crystal, symmetry, case, method, remark, result, experiment
Cu6Sb3As, R-3m, -, r²SCAN+rVV10, doubtful, density of states within about 0.2 eV of the Fermi level 0.542 states/eV per atom, -
AuIn3PAs3, Amm2, on the lattice of GaIn3PAs3, DFT-PBE, -, density of states within about 0.2 eV of the Fermi level 0.373 states/eV per atom, -
hexagonal TaSe2 (tantalum diselenide), "P6_3/mmc, No. 194", -, PBE+D3(BJ), -, "density of states within about 0.2 eV of the Fermi level 0.816 states/eV per atom; Drude plasma energy (mean over directions) 2.828 eV; Drude plasma energy (in the basal plane) 3.344 eV; Drude plasma energy (along c) 1.279 eV; resistivity times mean free path, ρλ (mean over directions) 17.37 10⁻¹⁶ Ω m²; resistivity times mean free path, ρλ (in the basal plane) 12.39 10⁻¹⁶ Ω m²", "plasma energy = 0.746 eV (single crystal, along c, polarised reflectivity), plasma energy = 0.746 eV (along c, from the spectral weight below 2,000 cm⁻¹, by infrared reflectivity, on a single crystal)"
monoclinic Ag3Cu3Sn2, "Pm, No. 6", -, DFT-PBEsol, -, density of states within about 0.2 eV of the Fermi level 0.271 states/eV per atom, -